HgTe (space group F-43m)
functional: PET-OMat, harmonic, on a structure that the potential relaxed and DFT didn't
zone-center TO phonon frequency: 102 cm^-1
experiment: zone-centre TO phonon 118 cm⁻¹ (300 K)

antifluorite Na2Se (space group Fm-3m)
functional: PBE0
length of lattice vector a: 6.794 angstrom
experiment: a = 6.8 Å (antifluorite (C1))

melilite-type Sr2MgSi2O7, on the r2SCAN structure
functional: HSE06
calculated energy gap: 6.3 eV
experiment: optical gap 7.29 eV (powder, 10 K, host exciton peak in synchrotron VUV excitation spectrum)

Co2MnSn (space group Fm-3m)
functional: PBE+D3
net spin moment: 1.3 μB/atom
experiment: saturation moment per atom 1.27 μB (saturation magnetisation)

cubic CoO (space group Fm-3m)
functional: PBE+D3
remark: D3 may have made this false; the mean of the levels into which its lower symmetry splits it; the same as its TO mode, since it is a metal in this method
wavenumber of the LO mode at the zone centre: 306 cm^-1
experiment: zone-centre LO phonon 520 cm⁻¹ (rock-salt, neutron scattering)

chalcopyrite AgAlSe2 (space group I-42d)
functional: r2SCANh
length of lattice vector a: 6.000 angstrom
cell length c: 10.924 angstrom
experiment: a = 5.968 Å

SrFe2As2 (space group I4/mmm)
functional: PBE+U
remark: in its own antiferromagnetic order
net spin moment: 0.0 μB/atom

B19 TiPd (space group Pmma)
functional: revPBE
formation energy from the elements: -0.5 eV/atom